DFT results

Crystal; Symmetry; Theory; Volume per atom [Å3/atom]; measured
B2 Fe3 O8 Rb2; No. 5; r2SCAN meta-GGA; 14.0; -
Br6 Mn1 Tc1; No. 149; r²SCAN+U; 30.9; -
Ge1 Li2 Mg2 O5; No. 4; r2SCAN meta-GGA; 11.1; -
CrNi8Ga; P4/m; r²SCAN+rVV10; 10.8; -
C2 V2 W1; No. 63; r2SCAN meta-GGA; 10.4; -
TiSI; Pmmn; r²SCAN+rVV10; 25.0; -
CuBr; Fddd; rev-vdW-DF2; 22.0; CuBr (F-43m): volume = 23.09 Å³/atom (diffraction)
Ca1 Ga1 Zn1; No. 194; r2SCAN meta-GGA; 21.2; -
Ca2 P2 Sr1; No. 164; HSEsol; 27.9; -
Ag1 Te2 Y1; No. 113; r²SCAN+rVV10; 29.4; -
Br2 Mo1 S2 Tc1; No. 44; r2SCAN meta-GGA; 21.1; -
Ga1 O9 Sc10; No. 166; DFT (PBE); 12.0; -
CeFe4Sb12; Im-3; r2SCAN meta-GGA; 22.4; -
BaGa2SnSe6; P1; DFT (PBEsol); 27.2; -
4H-SrMnO3; No. 194; r²SCAN+rVV10; 11.4; volume = 11.64 Å³/atom (diffraction)
Al1 H4 Na1; No. 82; DFT (PBE); 24.2; Al1 H4 Na1 (I41/a): volume = 11.92 Å³/atom (diffraction)
Hf1 Ni9 Ti2; No. 160; DFT (PBE); 12.2; -
ordered Cs0.5Na0.5InTe2; No. 97; r²SCAN+rVV10; 35.5; -
Cs1 Gd1 Pb1 S4; No. 4; r²SCAN+rVV10; 29.9; -
Li2 O3 Ti1; No. 129; r2SCAN meta-GGA; 11.5; Li2 O3 Ti1 (C2/c): volume = 8.86 Å³/atom (diffraction)
Bi1 Ca1 Cl1 O2; No. 11; r²SCAN+rVV10; 19.4; -
CaPt6B4; P-3m1; r2SCAN meta-GGA; 15.5; -
B4 Gd1 Ni1; No. 65; r2SCAN meta-GGA; 9.8; -
Cl4 K2 Mn1; No. 121; r²SCAN+U; 41.1; -